How well do first-principles methods describe Sr4NiRe2O12 (R-3m)?

### Volume
| source | value | notes |
|---|---|---|
| r2SCAN+U | 12.42 Å³/atom | calculated |
| r²SCAN | 12.37 Å³/atom | calculated |
| measured | 12.41 Å³/atom | diffraction |